LaEuPo2 (P4/mmm), +2.25% shear strain between [001] and [100] by PBEsol → density of states within about 0.2 eV of the Fermi energy 0.508 states/eV per atom, ⟨vF⟩ 5.354 10⁵ m/s, spin polarization P close to the Fermi level 15.84 %, maximum local spin moment 6.885 Bohr magnetons, strain energy Es 0.644 meV/atom, shear stress σs 0.259 GPa
PbSi4C5 (R3m) by PET-OMat-S+D3(BJ) (machine-learned potential) → average volume per atom 11.6 Å³ per atom
GaAgSr2 (Fm-3m) by PBEsol → electron-phonon resistivity at 300 K 36.0 μΩ-cm
γ-GaSe (R3m) by r2SCAN+D3(BJ) → density 5.039 g/cm³, mean nearest-neighbour distance 2.443 Å, unit cell dimension a 3.755 Å, lattice parameter c 24.08 Å, shortest interatomic distance involving Ga 2.429 Å [expt.: a = 3.755, c = 23.92 Å (3-layer polytype); GaSe (phase not stated): density = 5.03 g/cm³ (298 K)]
CdZnSi2As4 (I-4) by PBE0 → compression modulus 73 GPa
BiSnCdSb (I212121) by r2SCAN → enthalpy of formation -0.02 eV/atom
InP (P42/mnm) by PBEsol → lowest zone-centre optic mode frequency (negative when imaginary) 17.90 cm⁻¹
Ru2PbO6 (P-31m), in the PbMn2O6 lattice by HSE06 → computed energy band gap 0.00 eV